Simulation summary

According to r²SCAN, a pyroxene NiCaGe2O6(010) slab has a surface energy σ of 0.94 J m⁻².
At the r2SCAN+U level, Na6Li2Co5MnW6O28 (Cm) shows an average volume per atom of 13.4 A^3/atom.
At the PBEsol+DMFT at 600 K with a fixed double counting level, Mn2CN (P-4m2) (double counting: fixed, bands: pbesol, kelvin: 600) shows a DMFT magnetic-ion character of the band-edge states (lesser of the two edge values, 0 if there is no gap or a broad band defines it) of 0.00 % and a site-averaged persistent magnetic moment μ_Mn in DMFT of 1.64 μB.
According to r²SCAN, La2NbO4 (I-4m2) has an enthalpy of formation of -3.18 eV/atom.
According to r²SCAN, BaAu2NbS4 (P21) has an average volume per atom of 24.8 A^3/atom.
At the r2SCAN+U level, Bi2CoMnO6 (C2/c) shows a net moment per magnetic atom from an unconstrained noncollinear calculation of 3.00 μB.
At the r²SCAN level, Zn2GeO3 (Pna21) shows an average volume per atom of 13.6 A^3/atom.
Measurements on Mn3Ba4O10 (Cmce) find an ordered moment of 2.23 μB (orthorhombic, zigzag chains of face-sharing trimers, powder, for Mn, neutron diffraction). At the r²SCAN level, Mn3Ba4O10 (Cmce) shows a maximum magnetic moment on an individual atom of 2.43 μB, a saturation magnetisation μ_0M_s of 0.00 T and an energy of the lowest non-ferromagnetic order relative to the ferromagnetic state of -38 meV per magnetic atom.
According to r2SCAN+U, NaMo4O12 (I-42m) has an average volume per atom of 12.8 A^3/atom.
According to r²SCAN, NaTiHF6 (P-1) has a compression modulus of 14 GPa.
At the r2SCAN+rVV10 level, TiNiB6N6F6 (P-3) shows a magnetic moment per atom of 0.00 μB per atom.
According to an optimally tuned hybrid (PBE-based, with a spin-orbit correction), Sn2ZrO4 (I4/mmm) has an offset of the lowest direct gap above the band gap, calculated with the optimally tuned hybrid of 0.31 eV.
At the r²SCAN level, Zn2Co4MoHf (P4/mmm) shows a magnetic moment per atom of 0.00 μB per atom.
At the r2SCAN+U level, NbNiAg3O5 (P21) shows a calculated VBM–CBM gap of 1.42 eV.
At the r2SCAN+U level, MnBa2O4 (I4/mmm) shows an enthalpy of formation of -2.62 eV/atom.
At the r2SCAN+rVV10 level, ZnCu2O2 (P212121) shows an average volume per atom of 12.4 A^3/atom.
According to r2SCAN+rVV10, WSi2O7 (Pa-3) has a magnetic moment per atom of 0.00 μB per atom.
At the r²SCAN level, a Ru2SmB2(111) slab (Fddd) shows a surface energy σ of 1.85 J m⁻².
At the r2SCAN+U+rVV10 level, SnMnMg2O6 (R3) shows a magnetic moment per atom of 0.30 μB per atom.
At the r²SCAN level, HfMgN2 (I41/amd) shows an enthalpy of formation of -1.68 eV/atom.
According to r²SCAN, V2MoC3 (P63/mmc) has a compression modulus of 332 GPa.
At the HSE06 level, VTiCl4 (P2/c) shows a calculated minimum direct band gap of 2.50 eV.
At the HSE06 level, Be4SiN4 (Cm) shows a calculated VBM–CBM gap of 4.97 eV.
According to r²SCAN, Be2CdO3 (P42/mnm) has a magnetic moment per atom of 0.00 μB per atom.
At the evGW0 level, Hf2ON2 (R-3m) shows a calculated VBM–CBM gap of 3.25 eV.
Experimentally, Fe2O3 (trigonal, R-3c) has a formation enthalpy of -822.2 kJ/mol (293 K). At the r2SCAN+U+rVV10 level, Rh2O3(II)-type Fe2O3 (Pbcn) shows an enthalpy of formation of -1.66 eV/atom.
At the r²SCAN level, half-Heusler NiZrGe shows a calculated VBM–CBM gap of 0.82 eV.
According to r2SCAN+rVV10, SiONH (P-62c) has an enthalpy of formation of -1.63 eV/atom.
Experimentally, Tm2Ge2O7 (P41212) has a volume of 12.78 Å³/atom (diffraction). According to r²SCAN, pyrochlore Tm2Ge2O7 has an average volume per atom of 10.8 A^3/atom.
According to r2SCAN+rVV10, Zn2B6Sb5 (C2/m) (no spin) has an enthalpy of formation of 0.01 eV/atom.
According to PBEsol+DMFT at 600 K with a fixed double counting, Nb2CoC2 (I4/mmm) (double counting: fixed, bands: pbesol, kelvin: 600) has a DMFT magnetic-ion character of the band-edge states (lesser of the two edge values, 0 if there is no gap or a broad band defines it) of 0.00 %.
At the r²SCAN level, AgPd2Ni (P4/mmm) shows an average volume per atom of 14.5 A^3/atom.